Calculated properties

| Crystal | Symmetry | System | Functional | Remark | Calculated least direct gap [eV] | measured |
|---|---|---|---|---|---|---|
| CsLu$_{7}$Se$_{11}$ | #64 | - | MS2 | - | 1.79 | - |
| tetragonal Ge$_{3}$Ru$_{2}$ | - | - | optB86b-vdW | - | 0.38 | band gap = 0.34 eV (tetragonal (high-temperature), high-temperature phase, from resistivity, resistivity vs temperature) |
| Ag$_{2}$KPS$_{4}$ | #121 | - | hybrid DFT (HSE06) | - | 3.06 | - |
| alpha-O$_{2}$Te | - | r²SCAN-relaxed geometry | G0W0 from r2SCAN | - | 4.66 | smallest direct gap = 3.79 eV (alpha-O2Te (paratellurite), powder, diffuse reflectance spectroscopy) |
| double perovskite AlCa$_{2}$O$_{6}$Ta | - | - | B3LYP | - | 6.24 | - |
| Bi$_{12}$GeO$_{20}$ | #197 | - | PBE+D3 | - | 2.76 | - |
| SbSeI | Pnma | - | r2SCAN+D3 | - | 1.70 | - |
| zircon-type LuO$_{4}$V | #141 | - | PBE0 | - | 5.36 | band gap = 3.8 eV (single crystal) |
| szomolnokite (FeSO$_{4}$·H$_{2}$O) | - | - | LAK | - | 1.49 | - |
| antifluorite Be$_{2}$C | - | - | HSE06+D3 | - | 5.25 | - |
| B$_{6}$Ca$_{10}$Ge$_{16}$O$_{51}$ | #32 | - | HSEsol | - | 5.17 | - |
| CsTbCdSe3 | Cmcm | on the r2SCAN+rVV10 structure | an optimally tuned hybrid | 4f levels left out | 3.85 | band gap = 2.67 eV (single crystal, (010) face) |